Formula & Symmetry & System & expt. & Functional & Remark & Result \\
\hline
HfTi2VO8 & Pm & Ta substituting for Ti (site 2 of 2), 1 in 4 & - & BLYP & doubtful: the moment doesn't fit the electron count, so bands are partly filled on this k-mesh & total spin magnetic moment of the cell 2.778 μB; largest atomic spin magnetic moment 1.150 μB \\
VWN2 & Imm2 & - & - & PBE & - & density of states within about 0.2 eV of the Fermi energy 0.528 states/eV per atom; mean Fermi speed 3.843 10⁵ m/s \\
ZnPd₄Mn(010) & P2₁/m, #11 & 6.2-Å-thick slab & - & MACE-MPA-0 (machine-learned potential) & not the ground state & surface formation energy 1.43 J/m^2 \\
In₂PBr & Pmn2₁, #31 & - & - & PBE+D3(BJ) & - & VRH shear modulus G 9.74 GPa; polycrystalline Young's modulus (Hill) 24.80 GPa; Poisson's ratio (Hill) 0.273 \\
B33 HfNi & Cmcm & - & - & PBEsol & - & density of states within about 0.2 eV of the Fermi energy 0.644 states/eV per atom; mean Fermi speed 3.371 10⁵ m/s \\
C₃Si₃N₈ & Pm, #6 & - & - & r2SCAN & - & mean interatomic distance between carbon and its 4 nearest neighbouring atoms 1.557 Å \\
Al₂Ga₂Sb₃As & Fmm2, #42 & - & - & PBEsol & - & mass per unit volume 4.818 g cm⁻³; mean nearest-neighbour distance 2.544 Å; length of lattice vector a 8.522 Å; b lattice parameter 8.524 Å; unit cell dimension c 12.03 Å; mean interatomic distance between antimony and its 4 nearest neighbouring atoms 2.651 Å \\
Al₃Sb₂As(112̄0) & P3m1, #156 & 8.6-Å-thick slab & - & PBE & - & mean nearest-neighbour distance 2.574 Å; slab thickness between the outermost nuclei 7.257 Å; minimum interatomic distance 2.449 Å \\
WGeSi(110) & I4mm, #107 & 11.5-Å-thick slab & - & LDA & doubtful: it includes the strain energy of another functional's geometry & surface formation energy 2.33 J/m^2 \\
Be2Cd4ZnHgSe8 & Cm & - & - & PET-OMAD-S (machine-learned potential) & - & incompressibility 55 GPa \\
tricobalt tetraoxide & I4₁/amd, #141 & - & Co3O4 (normal spinel, Fd-3m): ordered moment 3.02 μB (for Co) & SCAN & - & largest atomic spin magnetic moment 2.551 μB \\
Ga₂InN₃(010) & Imm2, #44 & 5.0-Å-thick slab & - & rev-vdW-DF2 & - & VBM depth below vacuum 6.04 eV \\
AgLi₃(0001) & P6₃/mmc, #194 & 4.6-Å-thick slab & - & PBEsol & - & calculated electronic band gap 0.00 eV \\
silicon dioxide(100) & P2₁, #4 & 13.1-Å-thick slab & - & PBEsol & - & mean nearest-neighbour distance 1.589 Å; slab thickness between the outermost nuclei 11.53 Å; minimum interatomic distance 1.533 Å \\
ordered In₀.₅Al₀.₅P & Pmn2₁, #31 & - & - & PBEsol & - & length of lattice vector a 4.005 Å; b lattice parameter 8.023 Å; unit cell dimension c 5.662 Å; mass per unit volume 3.719 g cm⁻³; mean nearest-neighbour distance 2.403 Å; mean interatomic distance between aluminum and its 4 nearest neighbouring atoms 2.382 Å \\
TiZrHfN₃(010) & Imm2, #44 & 4.4-Å-thick slab & - & PET-MAD-S 1.6 (machine-learned potential) & - & surface formation energy 1.51 J/m^2 \\
pyrophanite (manganese(II) titanate) & R3̄, #148 & substitutional Nb impurity at the Ti site, site fraction 1/8 & - & PBEsol & doubtful: the moment doesn't fit the electron count, so bands are partly filled on this k-mesh & calculated largest energy gap near the Fermi level 1.041 eV; calculated electronic gap between occupied and empty levels 0.000 eV \\
Ti₂LiNaO₄ & C2/m, #12 & - & - & PBEsol & - & density of states within about 0.2 eV of the Fermi energy 0.441 states/eV per atom \\
theta-TaN & P-6m2 & (11-20) surface, 7.4 Å film & - & PET-MAD-S 1.6 (machine-learned potential) & - & surface formation energy 3.33 J/m^2 \\
AlGaInP₃ & P3m1, #156 & neutral Al self-interstitial, supercell size: 24 atoms, reference: pure elements & - & PBEsol & doubtful & defect formation enthalpy ΔH_f 2.41 eV \\
CuPN2 & I-42d & (110) surface, 6.2 Å film & - & r2SCAN & - & surface formation energy 1.61 J/m^2 \\
kyanite (Al₂SiO₅) & - & neutral Al-site vacancy (site 3 of 4), supercell size: 32 atoms, reference: pure elements & - & LDA & doubtful: it includes the strain energy of another functional's geometry & defect formation enthalpy ΔH_f 13.64 eV \\
Al₁₂Mo & Im3̄, #204 & neutral B interstitial, molybdenum-rich, 26 atoms/cell & - & PET-OMAD-S (machine-learned potential) & - & defect formation enthalpy ΔH_f 0.80 eV \\
ZrSiO4 & I-4m2 & - & ZrSiO4 (I41/amd): volume 10.88 Å³/atom (diffraction) & rigid-ion Morse (force field) & doubtful: it relaxed to a cell whose proportions differ from the given one's by over 8% & average volume per atom 11.7 A^3/atom \\
δ-hafnium mononitride & - & - & Poisson's ratio 0.25 (cubic), Debye temperature 421 K (calorimetric) & WC & - & Poisson's ratio (Hill) 0.260; speed of sound (longitudinal, polycrystalline) 6.023 km/s; transverse acoustic velocity v_T in polycrystalline form 3.430 km/s; Debye temperature Θ_D from the average sound velocity 503.1 K \\
CoNiCu & P3m1 & - & - & PBEsol & - & elastic constant C12 148.9 GPa; elastic constant C13 114.7 GPa; elastic constant C33 378.0 GPa; elastic constant C44 78.18 GPa; largest atomic spin magnetic moment 1.631 μB; Poisson's ratio (Hill) 0.306 \\
Al4PAsSb2 & Cm & - & - & MS2 & - & calculated minimum vertical band gap 0.991 eV \\
bcc tantalum metal(001) & - & 4.9-Å-thick slab & - & PBEsol & - & density of states within about 0.2 eV of the Fermi energy 0.761 states/eV per atom \\
Si₂COS(010) & Cc, #9 & 6.2-Å-thick slab & - & PBEsol & - & calculated electronic band gap 3.60 eV \\
AuZr₂(101) & I4/mmm, #139 & 6.3-Å-thick slab & - & PBEsol & - & surface formation energy 1.95 J/m^2 \\
alpha-lithia & - & substitutional Zn impurity at the Li site, site fraction 1/16 & - & PBEsol & - & substitution energy 4.00 eV \\
MgZn2O3 & Cm & - & - & PBEsol & - & length of lattice vector a 11.77 Å; b lattice parameter 3.261 Å; unit cell dimension c 7.653 Å; mass per unit volume 4.740 g cm⁻³; mean nearest-neighbour distance 1.968 Å; conventional-cell β 104.4 deg \\